Computed values

In experiments on CaAl2Si2 (P-3m1), the volume is 21.11 Å³/atom (diffraction). When CaAl2Si2 [P-3m1] is calculated with HSE06 hybrid DFT, the V/N is 21.1 Å3/atom.
We ran r2SCAN+U on CrVO3 [P2/c] and found that its V/N is 9.9 Å3/atom.
When MnRuO3 [R-3] is calculated with r2SCAN+U, the V/N is 10.9 Å3/atom.
When Rb2Ag(CN)2 [P-1] is calculated with r2SCAN meta-GGA, the V/N is 32.4 Å3/atom.
We ran r2SCAN+U on NaCo5O6 [P1] and found that its V/N is 12.3 Å3/atom.
In experiments on YTiO3 (Pnma), the volume is 11.55 Å³/atom (293 K, diffraction). When perovskite YTiO3 [Pnma] is calculated with r2SCAN+rVV10, the V/N is 11.4 Å3/atom.
When Ti2VIr3Ga3 [P63/mcm] is calculated with DFT (PBE), the V/N is 14.7 Å3/atom.
We ran r2SCAN meta-GGA on Cs2NpO4 [I4/mmm] and found that its V/N is 20.4 Å3/atom.
We ran r2SCAN+rVV10 on AgPbTeF [P4/nmm] and found that its V/N is 22.2 Å3/atom.
We ran r2SCAN meta-GGA on Na2GeO2Te [P21] and found that its V/N is 21.7 Å3/atom.
When GdGaI [P-3m1] is calculated with r2SCAN+rVV10, the V/N is 29.1 Å3/atom.
As measured, CsBrF6 (R-3) has a volume of 17.48 Å³/atom (diffraction). When caesium hexafluorobromate [R-3m] is calculated with DFT (PBE), the V/N is 20.4 Å3/atom.
We ran r2SCAN meta-GGA on Li5Ga2Al3O10 [R3m] and found that its V/N is 8.4 Å3/atom.
We ran PBE0 on Cs2PbZnF6 [P4mm] and found that its V/N is 19.3 Å3/atom.
When ThZrO4 [P2/c] is calculated with HSE06 hybrid DFT, the V/N is 13.5 Å3/atom.
We ran r2SCAN meta-GGA on Rb2PoCl6 [P42/m] and found that its V/N is 37.7 Å3/atom.
We ran r2SCAN+rVV10 on GeH4 [R3] and found that its V/N is 9.3 Å3/atom.
We ran r2SCAN+rVV10 on NiRuTaTe2 [P-1] and found that its V/N is 20.3 Å3/atom.
We ran r2SCAN+D3 on CaHfS3 [Pnma] and found that its V/N is 21.5 Å3/atom.
We ran r2SCAN+U on Be2MnO4 [Cmmm] and found that its V/N is 7.8 Å3/atom.
We ran HSEsol on CdBePN3 [Cc] and found that its V/N is 9.7 Å3/atom.
When Li2NiCoO4 [P2/m] is calculated with r2SCAN meta-GGA, the V/N is 8.1 Å3/atom.
In experiments on Pt2Si (I4/mmm), the volume is 15.49 Å³/atom (diffraction). We ran r2SCAN meta-GGA on Pt2Si [I4/mmm] (no spin) and found that its V/N is 15.4 Å3/atom.
When RbCuFeF7 [C2] is calculated with r2SCAN+U, the V/N is 13.9 Å3/atom.
We ran DFT (PBE) on lanthanum digermanide [Fd-3m] and found that its V/N is 22.7 Å3/atom.
When Ba2CuScO4 [P4/mmm] is calculated with r2SCAN meta-GGA, the V/N is 17.0 Å3/atom.
Experiment gives SeO2 (P42/mbc) a volume of 14.75 Å³/atom (286 K, diffraction). We ran r2SCAN+rVV10 on selenium(IV) oxide [Cccm] and found that its V/N is 17.3 Å3/atom.
We ran r2SCAN meta-GGA on NiMn2TaO6 [P1] and found that its V/N is 10.8 Å3/atom.
When HfPtSn (F-43m) is measured, the volume is 20.94 Å³/atom (diffraction). We ran r2SCAN meta-GGA on half-Heusler HfPtSn and found that its V/N is 21.3 Å3/atom.
We ran DFT (PBE) on KLu3O5 [Cmcm] and found that its V/N is 14.9 Å3/atom.
We ran r2SCAN+U on MnHfTa2O6 [Imm2] and found that its V/N is 12.0 Å3/atom.
When Li4RuH6 [Im-3m] is calculated with r2SCAN+rVV10, the V/N is 9.4 Å3/atom.